{"formula": "Ga4TeSe3", "sg": "P3m1", "xc": "PET-OMAD-S+D3(BJ) (machine-learned potential)", "min. optical phonon freq. at Γ (imag. as negative) [cm^-1]": 24.22}
{"formula": "Ta7Fe6", "sg": "R-3m", "xc": "PBE", "net spin moment [μB/atom]": 0.6}
{"formula": "LaSb2", "sg": "Cmce", "xc": "PBEsol", "ΔE_f [eV/atom]": -0.9, "measured": "formation enthalpy = -276 kJ/mol (300 K, direct-reaction isoperibol calorimetry)"}
{"formula": "ZrTa3Si4", "sg": "Pmm2", "xc": "SCAN", "remark": "doubtful: it includes the strain energy of another functional's geometry", "ΔE_f [eV/atom]": -0.3}
{"formula": "Co", "sg": "Fm-3m", "case": "spins alternating (111) planes", "xc": "MS2", "remark": "doubtful: it includes the strain energy of another functional's geometry", "relative energy (reference: run with ferromagnetic initial moments) [meV per Co atom]": 265.7}
{"formula": "Y2CrMnO6", "sg": "P-6m2", "case": "+2.4% biaxial strain in the (10-10) plane", "xc": "PBE", "net spin moment [μB/atom]": 0.7}
{"formula": "GeMoP2F4", "sg": "Amm2", "xc": "PBE+D3(BJ)", "ΔE_f [eV/atom]": -1.2}
{"formula": "PdNi5", "sg": "R32", "case": "spins alternating (10-10) planes", "xc": "PBE", "mean atomic volume [Å³ per atom]": 12}
{"formula": "LiBaPrTeO6", "sg": "F-43m", "xc": "PBE", "mean atomic volume [Å³ per atom]": 13}
{"formula": "L21 TiZr2Al", "xc": "rSCAN", "remark": "not the ground state", "DOS within ~0.2 eV of E_F [states/eV per atom]": 0.714, "Fermi velocity averaged over the Fermi surface [10⁵ m/s]": 3.137, "spin polarisation in the vicinity of the Fermi level [%]": -30.27, "largest atomic spin magnetic moment [μ_B]": 1.513}
{"formula": "ordered InSb0.25P0.75", "sg": "P-43m", "xc": "PBE", "mean atomic volume [Å³ per atom]": 29}
{"formula": "ordered Si2.5Sn0.5C2", "sg": "R3m", "case": "at 3 GPa", "xc": "GFN1-xTB (tight binding)", "mean atomic volume [Å³ per atom]": 13}
{"formula": "HfTi2NbSi4", "sg": "Pmmm", "case": "+1.2% biaxial strain in the (001) plane", "xc": "r2SCAN", "mean atomic volume [Å³ per atom]": 16}
{"formula": "CdO", "sg": "P4_2/mnm", "xc": "PBEsol", "Voigt–Reuss–Hill shear modulus [GPa]": 13.61, "polycrystalline Young's modulus (Hill) [GPa]": 38.89, "elastic stiffness c11 [GPa]": 92.59, "elastic stiffness c12 [GPa]": 80.58, "elastic stiffness c13 [GPa]": 97.63, "elastic stiffness c33 [GPa]": 157.1}
{"formula": "ordered Sn0.25Si0.75", "sg": "Fmm2", "xc": "GFN1-xTB (tight binding)", "mean atomic volume [Å³ per atom]": 25}
{"formula": "CdVBiO6", "sg": "P-1", "xc": "PBE+U", "mean atomic volume [Å³ per atom]": 14}
{"formula": "cubic SrTiO3", "sg": "Pm-3m", "case": "-1% uniaxial strain along [110]", "xc": "HSEsol", "theoretical band-gap energy [eV]": 3.2, "measured": "unstrained SrTiO3 (cubic perovskite, Pm-3m): band gap = 3.25 eV"}
{"formula": "layered LiCoO2", "case": "+0.5% uniaxial strain along [0001]", "xc": "vdW-DF-cx", "remark": "without LO-TO splitting", "top zone-centre optical mode [cm^-1]": 578, "measured": "unstrained LiCoO2 (rhombohedral layered, R-3m): highest zone-centre phonon = 595 cm⁻¹ (Raman spectroscopy)"}
{"formula": "MgZn7O8", "sg": "C2/m", "case": "+1% biaxial strain in the (001) plane", "xc": "PET-OMAD-S (machine-learned potential)", "strain-induced change in total energy [meV/atom]": 1.501, "average in-plane stress (σ_xx + σ_yy)/2 (tensile > 0) [GPa]": 2.431}
{"formula": "Ca2SrP2O8", "sg": "R-3m", "xc": "PBEsol+D3(BJ)", "m_e* [m_e]": 1.12}
{"formula": "HfZr2SiO8", "sg": "P-4m2", "xc": "PBEsol", "density [g cm⁻³]": 6.797, "average distance from each atom to its closest neighbor [Å]": 1.982, "a-axis lattice constant [Å]": 3.468, "c-axis length [Å]": 10.50, "mean Si-site bond distance (CN = 4) [Å]": 1.908}
{"formula": "Ge2SbGaTe5", "sg": "P3m1", "case": "-1.5% biaxial strain in the (0001) plane", "xc": "LDA", "DOS within ~0.2 eV of E_F [states/eV per atom]": 0.325}
{"formula": "Cs5RbCl6", "sg": "P2/m", "xc": "r2SCAN", "theoretical band-gap energy [eV]": 5.6}
{"formula": "PtPdSi4", "sg": "R-3m", "case": "+1.5% shear strain between [1-100] and [0001]", "xc": "PBE", "average distance from each atom to its closest neighbor [Å]": 2.519, "minimum first-shell coordination distance d_min of Pt [Å]": 2.518, "longest Pt bond length in the first coordination shell [Å]": 2.613}